| crystal | symmetry | system | theory | result | lab value |
|---|---|---|---|---|---|
| RuFe5La4 | C2/m | double counting: fixed, bands: r2scan, kelvin: 600 | r²SCAN+DMFT at 600 K with a fixed double counting | magnetic-ion character at the poorer band edge in DMFT, set to 0 if gapless or if a wide band determines the gap 0.00 % | - |
| β-InSe | - | - | r²SCAN+rVV10 | G-modulus 15 GPa; tensile modulus 38 GPa | - |
| Cu2HfO4 | I41/a | - | r²SCAN+rVV10 | total magnetic moment per atom 0.00 μ_B/atom | - |
| Ni5MgSc | R3m | - | r²SCAN | crystallographic density D_x 6.75 g/cm^3; energy relative to competing phases 23 meV atom⁻¹; cohesive energy per atom 4.45 eV atom⁻¹; DOS at the Fermi level 0.85 per eV per atom | - |
| C40 VSi2 | P6222 | - | r²SCAN | G-modulus 162.8 GPa; tensile modulus 379 GPa | shear modulus = 147.9 GPa (single crystal, Hill average of measured single-crystal elastic constants), Young's modulus = 331 GPa |
| InCo2AgTe6 | P1 | - | r²SCAN+rVV10 | crystallographic density D_x 6.87 g/cm^3; energy relative to competing phases 70 meV atom⁻¹; cohesive energy per atom 3.26 eV atom⁻¹; DOS at the Fermi level 0.18 per eV per atom | - |
| Ga2SbAs3 | R3m | - | r²SCAN+rVV10 | volume per atom 24.1 Å³/atom | - |
| FeMnF5 | Cmcm | - | r²SCAN+U | total magnetic moment per atom 0.00 μ_B/atom | - |
| NiSnO3 | R-3 | - | r²SCANh | largest atom-resolved magnetic moment 1.71 Bohr magnetons; saturation magnetic polarisation J_s 0.00 T; energy gain of the FM state over the most stable alternative spin configuration -2 meV per magnetic atom | - |
| SnZnAu3Fe3Mo | Immm | - | r²SCAN | ΔH_f -0.02 eV atom⁻¹ | - |
| BaCu2S2 | P-3m1 | - | r²SCAN+rVV10 | ΔH_f -1.05 eV atom⁻¹ | - |
| Sn2Al3Nb15(11-20) surface | R-3 | - | r²SCAN | surface energy per unit area 2.22 J m⁻² | - |